Calculated properties

## SeTe₃W₂ (No. 156)
PBE0 results
computed smallest direct gap: 2.005 eV

## AlNbO₈Sr₄ (No. 12)
vdW-DF-cx results
computed smallest direct gap: 2.542 eV

## CO₄Si (No. 4), (010) plane strained biaxially by +1.6%
PBE0@PBE results
computed smallest direct gap: 9.309 eV

## H₂O₃Te (No. 1)
r2SCANh results
computed smallest direct gap: 4.834 eV

## Sc2TaNbO8 (I-4)
rev-vdW-DF2 results
computed smallest direct gap: 3.681 eV

## β-GaSe (P63/mmc), +1.6% biaxial strain in the (0001) plane
PBE+D3(BJ) results
computed smallest direct gap: 0.481 eV
measured: unstrained GaSe (P63/mmc): smallest direct gap = 1.97 eV (powder, diffuse reflectance)

## Ca₂LaLiO₁₂Ti₄ (No. 139), at a pressure of 4 GPa
RPBE results
computed smallest direct gap: 2.138 eV

## Ge₃N₈Si₃ (No. 174), uniaxial strain ε = -0.5% along [0001]
PBEsol results
computed smallest direct gap: 3.168 eV

## wurtzite AlAs
HSE06 results
computed smallest direct gap: 2.535 eV
measured: AlAs (F-43m): smallest direct gap = 3.0 eV (298 K)

## alpha-cristobalite-like CO2 (P41212)
HSE06@PBE results
computed smallest direct gap: 9.147 eV

## MgCd5Se3Te3 (P3m1), +1% uniaxial strain along [0001], other dimensions held
vdW-DF2 results
computed smallest direct gap: 0.284 eV

## GaN₄Sc₃ (No. 123), sheared by +1.2% between the [100] and [001] axes
PBE results
computed smallest direct gap: 0.216 eV